{"compound": "Zr₂InZn", "space_group": "P4/mmm, #123", "method": "r2SCAN meta-GGA", "remark": "doubtful", "out-of-plane (c-axis) ρλ product [10⁻¹⁶ Ω m²]": 23.28}
{"compound": "MgHf3N4", "space_group": "Pm-3m", "method": "BEEF-vdW", "bulk modulus K [GPa]": 244}
{"compound": "BaIrSiO6", "space_group": "P312", "method": "HSE12s", "magnetic moment per atom [μB per atom]": 0.33}
{"compound": "CuCo₅", "space_group": "P6̄2m, #189", "method": "PBEsol+DMFT", "largest screened d-shell local moment in the paramagnetic phase [μ_B]": 0.826, "largest unscreened (instantaneous) d-shell local moment [μ_B]": 1.616, "quasiparticle mass enhancement": 2.348}
{"compound": "CrGa2O4", "space_group": "P-3m1", "method": "PBEsol+DMFT", "largest screened d-shell local moment in the paramagnetic phase [μ_B]": 2.996, "largest unscreened (instantaneous) d-shell local moment [μ_B]": 3.098}
{"compound": "Ag₄Al", "space_group": "Immm, #71", "method": "DFT (PBEsol)", "lowest zone-center optical phonon frequency (negative if imaginary) [cm-1]": 61.33}
{"compound": "CsClF₆", "space_group": "R3̄m, #166", "method": "HSE06 hybrid DFT", "remark": "doubtful", "hole effective mass (harmonic mean over directions) [m_e]": 7.366}
{"compound": "Nb₅Ni", "space_group": "Cmmm, #65", "method": "HSE06 hybrid DFT", "heat of formation [eV per atom]": 0.01}
{"compound": "Cs₂Na₂HfSe₃S", "space_group": "P1, #1", "method": "DFT (PBEsol)", "volume per atom [Å³ per atom]": 36.9}
{"compound": "Cs₂KRhCl₆", "space_group": "Fm3̄m, #225", "method": "DFT (PBEsol)", "hole effective mass (harmonic mean over directions) [m_e]": 3.557, "G_VRH [GPa]": 10.32, "polycrystalline Young's modulus (Hill) [GPa]": 26.73, "elastic stiffness constant C11 [GPa]": 49.87, "elastic stiffness constant C12 [GPa]": 7.58}
{"compound": "AgSc₂AsSe₂", "space_group": "I4̄m2, #119", "method": "DFT (PBEsol)", "effective mass of electrons [m_e]": 1.08}
{"compound": "CaAg₂TiS₄", "space_group": "I4̄, #82", "method": "OFR2", "effective mass of electrons [m_e]": 1.05}
{"compound": "Sr₂TeCl₂", "space_group": "P3̄m1, #164", "method": "PET-OMat-S (machine-learned potential)", "bulk modulus K [GPa]": 32}
{"compound": "NbVCN", "space_group": "P-6m2", "method": "DFT (PBEsol)", "remark": "without LO-TO splitting", "highest phonon wavenumber at q = 0 (without LO–TO splitting) [cm-1]": 653}
{"compound": "YZrGe", "space_group": "P4/nmm", "method": "DFT (PBEsol)", "remark": "without LO-TO splitting", "highest phonon wavenumber at q = 0 (without LO–TO splitting) [cm-1]": 234}
{"compound": "LaPd4Cu", "space_group": "Cmmm", "method": "PET-OMat-S (machine-learned potential)", "bulk modulus K [GPa]": 119}
{"compound": "MgZrCu₄", "space_group": "F4̄3m, #216", "method": "SevenNet-l3i5 (machine-learned potential)", "volume per atom [Å³ per atom]": 14.8}
{"compound": "LuWN₃", "space_group": "R3c, #161", "method": "r2SCAN meta-GGA", "effective mass of electrons [m_e]": 0.56}
{"compound": "GeS₂ (germanium disulfide)", "space_group": "I4̄2d, #122", "system": "uniaxial strain ε = -2.4% along [110]", "experiment": "unstrained GeS2 (II, I-42d): a = 5.48, c = 9.14 Å; unstrained GeS2 (orthorhombic, Fdd2): density 2.94 g/cm³ (287 K)", "method": "r2SCAN meta-GGA", "lattice parameter a [angstrom]": 5.578, "length of lattice vector c [angstrom]": 9.178, "ρ_calc [g/cc]": 3.181, "avg. NN distance rNN [angstrom]": 2.226, "smallest first-neighbour distance of germanium [angstrom]": 2.226, "longest Ge–neighbour distance in the first coordination sphere [angstrom]": 2.227}
{"compound": "LaBiO₂I₂", "space_group": "P4mm, #99", "method": "SevenNet-l3i5+D3(BJ) (machine-learned potential)", "elastic stiffness constant C44 [GPa]": 9.84, "Poisson's ratio from the Hill-averaged bulk and shear moduli": 0.249}
{"compound": "Ta₂Nb₄CN₂", "space_group": "C2, #5", "method": "HSE06 hybrid DFT", "calculated E_gap [eV]": 0.00}
{"compound": "MnIr₂", "space_group": "Cmmm, #65", "system": "uniaxial strain ε = +1.2% along [010]", "method": "r2SCAN meta-GGA", "lattice parameter a [angstrom]": 3.816, "b [angstrom]": 11.76, "length of lattice vector c [angstrom]": 3.736, "ρ_calc [g/cc]": 17.41, "avg. NN distance rNN [angstrom]": 2.663, "longest Ir–neighbour distance in the first coordination sphere [angstrom]": 2.761}
{"compound": "CuTiP₂", "space_group": "P4/nmm, #129", "method": "DFT (PBEsol)", "G_VRH [GPa]": 73.38, "polycrystalline Young's modulus (Hill) [GPa]": 188.8, "elastic stiffness constant C11 [GPa]": 246.3, "elastic stiffness constant C12 [GPa]": 113.0, "elastic stiffness constant C13 [GPa]": 99.69, "elastic stiffness constant C33 [GPa]": 215.1}
{"compound": "ordered Ga₀.₇₅Al₀.₂₅As₀.₅Sb₀.₅", "space_group": "R3m, #160", "system": "uniaxial strain ε = +2% along [11̄00]", "method": "DFT-LDA", "volume per atom [Å³ per atom]": 25.4}
{"compound": "ordered PtS₁.₅Te₀.₅", "space_group": "P3m1, #156", "system": "biaxial ε∥ = +3%, (0001) plane", "method": "r²SCAN+D3(BJ)", "volume per atom [Å³ per atom]": 19.8}
{"compound": "Sb4Se3", "space_group": "R-3m", "method": "optPBE-vdW", "remark": "doubtful: differences from other cells or methods may come from unequal k-meshes, smearings or other settings; without LO-TO splitting", "highest phonon wavenumber at q = 0 (without LO–TO splitting) [cm-1]": 187}
{"compound": "LiIrSe2", "space_group": "R-3m", "system": "on the lattice of LiIrS2", "method": "HSE06 hybrid DFT", "calculated smallest direct gap [eV]": 1.899}
{"compound": "K2CdSnS4", "space_group": "I-42m", "system": "at 3 GPa", "experiment": "K2CdSnS4 (monoclinic) at ambient pressure: band gap 2.2 eV", "method": "DFT (PBEsol)", "calculated E_gap [eV]": 2.23}
{"compound": "TiAg₂In₄", "space_group": "P4/mmm, #123", "method": "HISS", "volume per atom [Å³ per atom]": 21.1}
{"compound": "3C-silicon carbide", "experiment": "volume 10.35 Å³/atom (diffraction)", "method": "PET-OMat-S (machine-learned potential)", "volume per atom [Å³ per atom]": 10.5}
{"compound": "MgPd₂In₃", "space_group": "P6/mmm, #191", "method": "vdW-DF-C09", "lowest zone-center optical phonon frequency (negative if imaginary) [cm-1]": -61.17}
{"compound": "InGaPSb", "space_group": "R3m", "method": "r2SCAN meta-GGA", "lattice parameter a [angstrom]": 4.253, "length of lattice vector c [angstrom]": 41.97, "ρ_calc [g/cc]": 5.113, "avg. NN distance rNN [angstrom]": 2.575, "smallest first-neighbour distance of gallium [angstrom]": 2.541, "longest Ga–neighbour distance in the first coordination sphere [angstrom]": 2.662}